Calculated properties

Within PBEsol, SnHfPb$_2$O$_6$ in Pmm2, No. 25 is found to have a hole effective mass m$_h$* harmonically averaged over directions of 0.622 m_0.
AuAgIn2Sn6 in C2 (on the lattice of AuCuIn2Sn6) was studied in PBE+rVV10L (remark: doubtful), where its average DOS within approximately ±0.2 eV of the Fermi level equals 0.409 states/eV per atom.
MoTiCN in R3m, No. 160 was studied in PBEsol, where its formation energy per atom equals -0.87 eV per atom.
cubic CdTe ((001) biaxial strain, ε = -2.4%) was studied in WC, where its total energy per atom referenced to zero strain equals 5.321 meV per atom and its avg. in-plane stress (+ = tension) equals -1.054 GPa.
Within PET-MAD-S 1.6 (machine-learned potential), TiSnO$_2$Se in Pmm2, No. 25 (under an applied pressure of 5 GPa) is found to have an average volume per atom of 15.8 Å³/atom.
Tb2FeHg8 in P4/mmm was studied in PBE, where its a equals 4.729 Å and its lattice constant c equals 11.77 Å.
Experiment gives KF (Fm-3m) a band gap of 11.0 eV (NaCl structure, approximate value). NaCl-type KF was studied in BLYP, where its calculated minimum direct band gap equals 5.843 eV.
Within PET-OMat-S (machine-learned potential), Nd2Zn3Tl3 in Pmmm (+1.6% biaxial strain in the (010) plane) is found to have an average volume per atom of 24.9 Å³/atom.
Within PBE, CdHgTe$_2$ in P-4m2, No. 115 (in the unit cell of HgZnTe$_2$) (remark: doubtful: the gap is so narrow that the bands may be crossed or inverted) is found to have a calculated VBM–CBM gap of 0.14 eV.
Measurements on In3PAs2 (alloy, F-43m) find a band gap of 0.7 eV (0 K, transmission edge and photoluminescence). In$_3$PAs$_2$ in Imm2, No. 44 was studied in revPBE (remark: doubtful: the gap is so narrow that the bands may be crossed or inverted), where its calculated minimum direct band gap equals 0.075 eV.
Ga2AlAs2Sb in P3m1 (+1% uniaxial strain along [11-20]) was studied in LDA, where its total energy per atom referenced to zero strain equals 0.679 meV per atom and its uniaxial stress σ (positive in tension) equals 0.948 GPa.
Within PET-OMat-S (machine-learned potential), PdRu$_3$Li$_3$O$_8$ in R-3m, No. 166 is found to have a lowest zone-center optical phonon frequency (negative if imaginary) of -144.9 1/cm.
Within PBEsol, MoTa in Cmmm, No. 65 is found to have an a of 3.196 Å, a b-axis length of 4.616 Å, a lattice constant c of 4.433 Å, a mass density of 14.06 g/cm³ and a ⟨d$_{NN}$⟩ of 2.732 Å.
Bi$_2$CoFeCa in I-4m2, No. 119 was studied in PET-OMat-S (machine-learned potential), where its average volume per atom equals 23.0 Å³/atom.
Measurements on unstrained ZrBaO3 (Pm-3m) find an electronic permittivity of 4. Within LDA, cubic perovskite ZrBaO$_3$ ((001) biaxial strain, ε = -0.75%) is found to have a lowest zone-center optical phonon frequency (negative if imaginary) of 102.2 1/cm and a mean high-frequency relative permittivity of 4.931.
Al$_2$TeS in Fmmm, No. 69 was studied in r2SCAN, where its average DOS within approximately ±0.2 eV of the Fermi level equals 0.102 states/eV per atom.